At the r2SCAN level, CaV$_{4}$CoInSi (Pmma) (remark: the magnetic order is undecided) shows a total magnetic moment per atom of 0.04 μB per atom.
According to r2SCAN, Li$_{2}$Ti$_{2}$VN$_{5}$ (Cc) has a ρ of 3.59 g cm⁻³, an energy relative to competing phases of 31 meV per atom and a cohesive energy (E$_{coh}$) of 5.46 eV per atom.
At the r2SCAN level, W$_{3}$N$_{5}$ (Cm) shows a ρ of 11.72 g cm⁻³, an energy relative to competing phases of 110 meV per atom, a cohesive energy (E$_{coh}$) of 6.40 eV per atom and a density of states at the Fermi energy of 0.06 per eV per atom. In the lab, W0.6N (alloy, δ_H^IV, P63) shows a density of 10.63 g/cm³ (film, X-ray density from approximate composition).
At the an optimally tuned hybrid (PBE-based) level, BaYAgTe$_{3}$ (Cmcm) shows a tuned short-range exact-exchange mixing parameter of 35.4 % and a spread Ω of the Wannier function used in the optimal tuning of 3.20 Å².
At the r2SCAN level, CaAuSF (Cmme) shows a modulus of elasticity in shear of 29 GPa and a tensile modulus of 78 GPa.
According to r2SCAN+U, Y2O3 (R-3) (no spin) has a V/N of 15.0 Å^3/atom. When Y2O3 (Ia-3) is measured, the volume is 14.91 Å³/atom (diffraction).
According to r2SCAN, CsScO$_{2}$ (I$\bar{4}$2d) has a bulk modulus B of 51 GPa.
At the a learned potential, on a structure that the potential relaxed and DFT didn't level, CoPd$_{3}$S (R$\bar{3}$c) shows a mean atomic volume of the structure optimised with a machine-learned potential and not with DFT of 13.60 Å^3/atom, a MLIP formation energy (MLIP-relaxed structure, no DFT relaxation) of -0.161 eV per atom and an energy relative to competing phases from a machine-learning potential, on a geometry optimized with the potential but not with DFT of 79 meV per atom.
According to r2SCAN, Sc$_{2}$Mg$_{3}$Co$_{3}$ (P$\bar{3}$m1) (remark: the magnetic order is undecided) has a total magnetic moment per atom of 0.40 μB per atom.
At the r2SCAN level, Zr$_{3}$C (P6$_{3}$/mmc) shows a total magnetic moment per atom of 0.00 μB per atom.
At the the relaxation of a second structure type (r2SCAN) level, NaHgP (P6$_{3}$/mmc) shows a calculated E$_{g}$^KS(half-Heusler) − E$_{g}$^KS(initial phase) of 0.00 eV and a volume difference of the half-Heusler phase relative to the original structure of -5.5 %.
According to the free ion's multiplets, delafossite EuCuO$_{2}$ has an effective paramagnetic moment μ$_{eff}$ of the isolated f-electron ion at 300 K of 3.1 μ_B.
According to r2SCAN+U, Ti$_{2}$WO$_{6}$ (Pmn2$_{1}$) has a ρ of 6.39 g cm⁻³ and an energy relative to competing phases of 14 meV per atom.
At the r2SCAN+rVV10 level, SrInAlO4 (Pnma) shows a calculated electronic band gap of 3.18 eV.
According to r2SCAN+rVV10, Ni$_{4}$Pd (R$\bar{3}$m) has a modulus of elasticity in shear of 96 GPa and a tensile modulus of 251 GPa.
At the diffusion Monte Carlo on cohesion (with LDA's fixed nodes) level, LiOH·H2O (C2/m) shows an atomisation energy per atom calculated with diffusion QMC of 3.74 eV per atom.